DFT results

monoclinic ZnBi2F8 [C2/m] | revM06 | computed width of the largest electronic gap close to EF 8.225 eV | computed gap between the highest occupied and lowest unoccupied levels 8.225 eV
rhombohedral CaMn2SnO6 [R3], cobalt incorporated on the manganese sublattice (Co_Mn) (site 2 of 2), sublattice concentration 1/8 | r2SCAN+rVV10 | computed width of the largest electronic gap close to EF 0.429 eV | computed gap between the highest occupied and lowest unoccupied levels 0.429 eV
tetragonal ScGeNbO6 [P4_2nm] | r2SCAN+D3(BJ)-ATM | computed width of the largest electronic gap close to EF 2.547 eV | computed gap between the highest occupied and lowest unoccupied levels 2.547 eV
rhombohedral Y3InO6 [R-3], lanthanum incorporated on the yttrium sublattice (La_Y), sublattice concentration 1/12 | HISS (remark: doubtful: the cell isn't fully relaxed) | computed width of the largest electronic gap close to EF 6.070 eV | computed gap between the highest occupied and lowest unoccupied levels 6.070 eV; vs experimental value: Y1.5In0.5O3 (alloy, Ia-3): band gap = 4.7 eV (film, UV-vis transmission)